According to hybrid DFT (HSE06), BBe$_{2}$F$_{2}$LiO$_{3}$ in C2 has a calculated smallest direct band-gap energy E$_{g}$,dir of 8.26 eV.
According to DFT (r2SCAN), AlF$_{2}$HO in P1 has an E$_{form}$ of -2.93 eV atom⁻¹.
According to DFT (r2SCAN), Cd$_{3}$Cs$_{2}$S$_{4}$ in Ibam has a calculated smallest direct band-gap energy E$_{g}$,dir of 2.53 eV.
At the r2SCAN+U level, Cr2VO6 in P21 shows a cell volume per atom of 9.7 Å^3/atom.
At the hybrid DFT (HSE06) level, GeN$_{4}$SnZn$_{2}$ in I-42m shows a calculated smallest direct band-gap energy E$_{g}$,dir of 1.76 eV.
According to r2SCANh, Li3TlO2 in C2 has a cell volume per atom of 11.9 Å^3/atom.
According to r2SCAN+U+rVV10, NaAg4Mn2Cl12 in P2/m has an E$_{form}$ of -1.00 eV atom⁻¹.
At the DFT-PBE level, ScIrSi in P213 shows a cell volume per atom of 18.4 Å^3/atom.
According to DFT-PBE, VO2 in Pnma has a cell volume per atom of 13.2 Å^3/atom. Measurements on it find a volume of 11.21 Å³/atom (diffraction).
According to r2SCAN+U, Co$_{2}$LaO$_{5}$Ra in C2/m has a cell volume per atom of 14.1 Å^3/atom.
At the r2SCAN+U level, hexagonal perovskite rubidium nickel chloride shows a net spin moment of 0.00 μB/atom.
At the PBEsol+DMFT at 600 K, paramagnetic level, AcMn$_{7}$O$_{12}$ in Im-3 (double counting: following, kelvin: 600) shows a DMFT-calculated electronic gap of the paramagnet of 0.0 eV, a largest dynamically screened local magnetic moment along a single axis in the paramagnetic phase (DMFT) of 4.0 Bohr magnetons and a maximum DMFT instantaneous local moment √⟨m_z²⟩ of 4.04 Bohr magnetons.